DFT results

ordered CdS₀.₂₅Se₀.₇₅ (I4̄2m) | r2SCAN+D3(BJ)-ATM (remark: doubtful) | ⟨ε∞⟩: 6.286 | n∞ (orientational average): 2.507 [lab value: CdS0.25Se0.75 (alloy, P63mc): refractive index 2.38 (film, transmission)]
CoP2O6 (P-31m) | GGA-PBEsol (remark: not the ground state) | formation energy: -1.77 eV atom⁻¹
MgGeN₂ (magnesium germanium nitride) (R3̄m), +3% (101̄0) biaxial strain | HSE | theoretical Eg^dir: 3.882 eV [lab value: MgGeN2 (Pna21): band gap 4.28 eV (film, optical transmittance)]
HfZr₂MoN₄ (P6̄m2) | PET-MAD-S 1.6 (machine-learned potential) | wavenumber of the lowest-lying optical phonon at the Brillouin zone centre (negative if imaginary): 97.75 cm^-1
Si2CGe (Pmn21), -1.2% uniaxial strain along [010] | PET-OMat-S (machine-learned potential) | volume: 15.1 Å3/atom
CuGeNO (Pmmn) | GGA-PBEsol (remark: without LO-TO splitting) | highest-frequency Γ mode without LO–TO splitting: 908 cm^-1
HfTiOS (R3m) | GGA-PBEsol (remark: without LO-TO splitting) | highest-frequency Γ mode without LO–TO splitting: 409 cm^-1
ordered InSe₀.₂₅S₀.₇₅ (Cm), -1% (100) biaxial strain | r2SCAN+D3(BJ) | ΔE vs. the undeformed cell: 1.628 meV atom⁻¹ | average in-plane stress (σxx + σyy)/2 (tensile > 0): -0.969 GPa
Sr₂AgO₄ (I4/mmm) | MACE-MPA-0 (machine-learned potential) (remark: without LO-TO splitting) | highest-frequency Γ mode without LO–TO splitting: 545 cm^-1
InGa2Al3As6 (P3m1), on the lattice of InGa2Al3P6 | HSE | theoretical VBM–CBM gap: 1.53 eV
Mg₂NF (I4₁/amd), external pressure of 10 GPa | HSE | theoretical Eg^dir: 4.011 eV
WTi₃ (Cmmm) | HSE | theoretical VBM–CBM gap: 0.00 eV
K₂NaAuO (P4/mmm) | MACE-MPA-0 (machine-learned potential) | volume: 26.5 Å3/atom
AuZn₅ (P6̄2m), -0.5% (0001) biaxial strain | r²SCAN | volume: 14.4 Å3/atom
In3AlP2As2 (Pmm2) | r2SCAN+SOC (remark: doubtful: it includes the strain energy of another functional's geometry) | formation energy: -0.44 eV atom⁻¹
B₄PAsSb₂ (R3m) | v2-sregTM | directionally averaged hole effective mass (harmonic mean): 0.235 m_0
AlGaTe2 (P4/mmm) | AM05 | volume: 24.3 Å3/atom
Sc₂S₂Te (Immm), +1.5% (100) biaxial strain | GGA-PBEsol (remark: doubtful) | static k value: 22.5
Na₃AuO (Pm3̄m), +3% (001) biaxial strain | PBEsol+D3(BJ) | theoretical VBM–CBM gap: 0.96 eV
ordered Ba₀.₅Sr₀.₅Ga₂ (P6/mmm) | GGA-PBEsol | ρ0 × λ (∥ c): 58.04 10⁻¹⁶ Ω m²
LaCo2Al (R-3m), on the lattice of LaPd2Al | GGA-PBEsol (remark: without LO-TO splitting) | highest-frequency Γ mode without LO–TO splitting: 309 cm^-1
tetragonal LaVO4 (I41/amd) | GGA-PBEsol | Hill-averaged shear modulus GH: 34.84 GPa | Young's modulus E in the Hill approximation: 95.04 GPa | single-crystal elastic constant C11: 199.1 GPa | single-crystal elastic constant C12: 38.58 GPa | single-crystal elastic constant C13: 78.01 GPa | single-crystal elastic constant C33: 297.0 GPa
MgZn₂S₃ (Cmc2₁) | r²SCAN | formation energy: -1.21 eV atom⁻¹
HfMoS3Te (P3m1), on the lattice of TiMoS3Te | rVV10 (remark: without LO-TO splitting) | highest-frequency Γ mode without LO–TO splitting: 384 cm^-1
ScAgGa (P6̄m2) | GGA-PBEsol | formation energy: -0.50 eV atom⁻¹
Li₂HfI₆ (P3̄1m) | r2SCAN+D3(BJ) | directionally averaged hole effective mass (harmonic mean): 0.679 m_0
ScZnAlO4 (R3m) | PET-OMat-S (machine-learned potential) | wavenumber of the lowest-lying optical phonon at the Brillouin zone centre (negative if imaginary): 105.8 cm^-1 | average κL at room temperature: 11.87 W/m-K | κ_lat ⊥ c at room temperature: 14.96 W/m-K | c-axis phonon thermal conductivity κph at room temperature: 5.683 W/m-K | average lattice thermal conductivity of the isotopically pure crystal at room temperature: 12.12 W/m-K
beta-Y2Si2O7 (C2/m), +1% biaxial strain in the (001) plane | HSE | theoretical VBM–CBM gap: 6.46 eV
α-stannous sulfide, (100) biaxial strain, ε∥ = +3%, ε⊥ = 0 | HSE (remark: doubtful: the result may owe much to the strain of another method's geometry) | theoretical Eg^dir: 1.962 eV [lab value: unstrained SnS (orthorhombic layered, Pnma): smallest direct gap 1.33 eV (single crystal, 300 K, spectroscopic ellipsometry)]
TiZn (Cmmm) | r²SCAN | mass density: 6.184 g/cm3 | average nearest-neighbour interatomic distance: 2.703 Å | unit-cell parameter a: 4.413 Å | b lattice parameter: 4.414 Å | length of lattice vector c: 3.123 Å | average nearest-neighbor distance at the 12-coordinate Zn site: 2.842 Å
Zr₃S₅Se (Cm), lattice parameters set to Sn₃S₅Se values | DFT-LDA | theoretical Eg^dir: 0.738 eV
Sc₂ZnGa (P4/mmm) | GGA-PBEsol | wavenumber of the lowest-lying optical phonon at the Brillouin zone centre (negative if imaginary): 58.72 cm^-1 | ρab (phonon-limited, 300 K): 21.80 μΩ·cm | phonon contribution to the c-axis resistivity at room temperature: 22.99 μΩ·cm | λ: 0.206 | electronic mean free path ℓ at room temperature: 6.811 nm